Simulation summary

r²SCAN+rVV10 predicts that CaY3Te3I2 (R3m, rhombohedral) has a formation energy of -1.63 eV per atom.

a learned potential, on a structure that the potential relaxed and DFT didn't predicts that AgHg2GaSCl3 (P-1, triclinic) has a volume by a learned potential, on a structure that it relaxed and DFT didn't of 24.09 Å³ per atom, a formation energy by a learned potential, on a structure that it relaxed and DFT didn't of -0.740 eV per atom and an energy above rivals by a learned potential, on a structure that it relaxed and DFT didn't of 35 meV per atom.

r²SCAN+rVV10 predicts that the (10-1) surface of Sn8Si4TeSe5S10 (P1) has a surface energy of 0.29 J/m².

r2SCAN meta-GGA predicts that SrSi2 (P63/mmc, hexagonal) has a bulk modulus of 60 GPa. Experiment gives SrSi2 (SrSi2 type, P4332) a bulk modulus of 50.3 GPa.

r²SCAN+rVV10 predicts that Nd5Bi3 (P63/mcm, hexagonal) has a highest plasma frequency of any direction of 3.78 eV and a difference between the highest and the lowest plasma frequency of 1.75 eV.

r²SCAN+rVV10 gives Cs8In27Sb19 (R3, rhombohedral) (temperature: 300) a lattice thermal conductivity along c at 300 K by the Boltzmann equation in r2SCAN of 0.70 W/(m K).

r²SCAN+U, Reuss's bound at 300 K gives Mo2Si2O7 (P21/c, monoclinic) a Reuss bulk modulus at 300 K by r2SCAN+U of 162.4 GPa.

r2SCAN meta-GGA predicts that PbPtO2 (Imma, orthorhombic) has a calculated band gap of 0.39 eV.

r2SCAN meta-GGA predicts that Ti5N6 (C2/m, monoclinic) has a mean ε2 of the transitions between bands from 800 to 2500 nm of 8.4, a mean absorption of a small sphere in water from 700 to 1350 nm of 15.1 μm² per μm³ and a mean absorption of a small sphere in water from 400 to 700 nm of 13.4 μm² per μm³.

r2SCAN meta-GGA gives BeH2 (Ibam) a calculated least direct gap of 5.55 eV.

r²SCAN+rVV10 predicts that Nb4C3S2 (P-3m1, trigonal) has a density of 6.36 g/cm³, an energy above competing phases of 30 meV/atom, a cohesive energy of 7.13 eV/atom and a states at Fermi level of 0.19 per eV per atom.

r2SCAN meta-GGA gives the (10-13) surface of TaMoAs2 (P-6m2, hexagonal) a surface energy of 1.78 J/m².

a model fitted to full electron-phonon transport (PBEsol, on bands fitted to HSE06's, with spin-orbit coupling) predicts that GaAlSb2 (P-4m2) (carriers: electrons) (remark: not converged) has a peak power factor with electrons of 90 μW/(cm K²).

PBE0 predicts that Ca4ZrTi3Si4O20 (P-1, triclinic) has a calculated band gap with spin-orbit coupling of 5.68 eV, a density of 3.63 g/cm³ and an energy above competing phases of 7 meV/atom.

HSE06 hybrid DFT predicts that Cu2SiO3 (Cmcm, orthorhombic) has a calculated least direct gap of 3.40 eV, a density of 2.68 g/cm³ and an energy above competing phases of 64 meV/atom.

r2SCAN meta-GGA gives BaAcC4 (C2/m) (wavelength: 633, thickness: 10) a redness a* of 40, a yellowness b* of 47, a chroma C* of 62, a share of sunlight that a flat surface absorbs of 47 %, a transmittance of daylight through a film 10 nm thick of 96 % and a width of the hyperbolic range of photon energy of 0.09 eV.

r2SCAN meta-GGA predicts that the (110) surface of Mo (Im-3m) has a work function of 4.58 eV. Experimentally, the (110) surface of Mo (Im-3m) has a work function of 4.95 eV ((110) face).

r2SCAN meta-GGA gives the (11-20) surface of Ti2SiC MAX phase a work function of 3.11 eV.

r²SCAN+rVV10 predicts that Li2WSe4 (I-4, tetragonal) has a volume of 25.6 Å³ per atom.

r²SCAN+U gives BeFeSiO4 (R-3, rhombohedral) a density of 3.52 g/cm³ and an energy above competing phases of 33 meV/atom.

Boltzmann transport with scattering in proportion to the density of states (r²SCAN's bands fitted to HSE06's, with spin-orbit coupling) predicts that hexagonal GeSb2Te4 (R-3m, rhombohedral) (temperature: 600, bands: hse06, doping: 20) has a Seebeck coefficient with 10²⁰ electrons per cm³ at 600 K, with scattering in proportion to the density of states of -36 μV/K and a Seebeck coefficient with 10²⁰ holes per cm³ at 600 K, with scattering in proportion to the density of states of 13 μV/K.

r2SCAN meta-GGA predicts that Na3BaCa3 (P-6m2) has a shear modulus of 8 GPa and a Young's modulus of 21 GPa.

r²SCAN+rVV10 predicts that Bi2BeB2O7 (P-421m, tetragonal) has a bulk modulus of 176 GPa.

r²SCAN+U predicts that Mn3O5 (C2/c, monoclinic) has a density of 4.97 g/cm³, an energy above competing phases of 45 meV/atom and a states at Fermi level of 0.22 per eV per atom.